Calculations on monoclinic indium tantalate (-1% equibiaxial strain in (001)) with optB86b-vdW yield a calculated smallest direct gap of 3.919 eV.
Calculations on CdCu$_2$Se$_4$Si (space group I$\bar{4}$2m) with PBEsol (remark: without LO-TO splitting) yield a top optical phonon of 401 cm⁻¹.
Calculations on MgSeTe$_4$Zn$_4$ (space group Imm2) with vdW-DF3-opt2 yield a hole mass (harmonic mean over directions) of 0.366 m_e.
With LDA, we obtain for SiO2 (space group P21/c) (-1.5% biaxial strain in the (100) plane) a calculated smallest direct gap of 6.153 eV. When unstrained SiO2 (P42/mnm) is measured, the optical gap is 8.75 eV (single crystal, 290 K, optical absorption threshold).